DFT results

formula, space group, method, compression modulus [GPa], lab value
MnFe6Pt, Cmmm, PET-OMat-S (machine-learned potential), 158, -
K2Hg3Ge2Se8, C2, PET-OMat-S (machine-learned potential), 14, -
TiMoCN, R3m, PET-OMat-S (machine-learned potential), 272, -
ZrSSe, P3m1, rev-vdW-DF2, 37, -
Ti7NbN8, C2/m, PET-OMAD-S (machine-learned potential), 277, -
LuAlN2, P4/mmm, PBEsol, 209, -
2H-Ge, -, PBE, 60, "Ge (diamond cubic, Fd-3m): bulk modulus 77 GPa"
Hg6S5Te, P3m1, MACE-MPA-0 (machine-learned potential), 43, -
Cu, -, PBEsol, 164, bulk modulus 137 GPa (fcc)
Sc5AlN6, C2/m, PET-MAD-S 1.6+D3(BJ) (machine-learned potential), 212, -
ordered Ba0.5Ca0.5SnO3, Fm-3m, SevenNet-0 (machine-learned potential), 140, -
Zr3GeO8, Pmmm, SevenNet-0 (machine-learned potential), 193, -